Calculated properties

cadmium aluminum selenide [R3̄m, rhombohedral] | r2SCAN meta-GGA | volume: 25.5 Å³ per atom [experiment: CdAl2Se4 (I-4): volume 25.20 Å³/atom (diffraction)]
MgMn3CrO8 [Cm] | r²SCAN+U | volume: 10.9 Å³ per atom
CaY2O4 [Fd-3m] | r2SCAN meta-GGA | volume: 15.8 Å³ per atom
BeP2O5F2 [Pbcm] | r²SCAN+rVV10 | volume: 14.5 Å³ per atom
YAu₂ [P6/mmm, hexagonal] | r2SCAN meta-GGA | volume: 21.6 Å³ per atom
LiNiH₂ [R3̄m, rhombohedral] | r2SCAN meta-GGA | volume: 6.8 Å³ per atom
BeB5P3 [P3m1] | DFT (PBE) | volume: 10.1 Å³ per atom
Cs₂GdMn(CN)₆ [Fm3̄m, cubic] | r2SCAN meta-GGA | volume: 20.0 Å³ per atom
filled skutterudite NdFe₄Sb₁₂ | r2SCAN meta-GGA | volume: 22.7 Å³ per atom
OH₂I₂Cl [C2, monoclinic], non-spin-polarized | r²SCAN+D4 | volume: 23.9 Å³ per atom
GdGa [Cmcm] | r2SCAN meta-GGA | volume: 24.4 Å³ per atom
CoTl₈O [R3̄m, rhombohedral] | r2SCAN meta-GGA | volume: 25.8 Å³ per atom
YMoBr₆ [P321, trigonal] | r²SCAN+D4 | volume: 30.1 Å³ per atom
MgAgAs-type HoPdSb | DFT (PBE) | volume: 23.7 Å³ per atom
MoO2Cl2 [Fmm2] | r²SCAN+rVV10 | volume: 20.9 Å³ per atom
TlMn2F5 [Imm2] | r²SCAN+U | volume: 16.8 Å³ per atom
CuInP2Se6 [P31c] | r2SCAN meta-GGA | volume: 25.3 Å³ per atom
Th₂MnAl₄ [Cmcm, orthorhombic] | r2SCAN meta-GGA | volume: 22.2 Å³ per atom
Cs₃CoO₃(O₃) [Ima2, orthorhombic] | r²SCAN+U | volume: 25.7 Å³ per atom
NaMnO2 [Pmmn] | r²SCAN+U+rVV10 | volume: 10.6 Å³ per atom [experiment: volume 10.84 Å³/atom (diffraction)]
MoSi [Pnma], no spin | r2SCAN meta-GGA | volume: 14.0 Å³ per atom
LaYFe₄ [F4̄3m, cubic] | r2SCAN meta-GGA | volume: 17.2 Å³ per atom
CeCu2Al7 [Cmmm] | DFT (PBE) | volume: 17.4 Å³ per atom
CsICl [I4/mmm, tetragonal] | r2SCAN meta-GGA | volume: 46.2 Å³ per atom
Sc₂NiPtP₂ [Pmc2₁, orthorhombic] | r2SCAN meta-GGA | volume: 14.8 Å³ per atom
NaMn(SO4)F [C2/c] | r2SCAN meta-GGA | volume: 12.4 Å³ per atom
silver orthovanadate [R3c, rhombohedral] | r2SCAN meta-GGA | volume: 14.3 Å³ per atom [experiment: Ag3VO4 (C2/c): volume 14.55 Å³/atom (153 K, diffraction)]
LuPt2Cu [Fm-3m] | r2SCAN meta-GGA | volume: 16.6 Å³ per atom
AgLaSe [P4/nmm] | r2SCAN meta-GGA | volume: 26.2 Å³ per atom
LiAcTe2 [Fm-3m] | DFT (PBE) | volume: 31.1 Å³ per atom
Hf₃Ru₂Si₃ [Cmcm, orthorhombic] | DFT (PBE) | volume: 16.5 Å³ per atom
Rb₂NiPdF₆ [Fm3̄m, cubic] | r²SCAN+U | volume: 14.7 Å³ per atom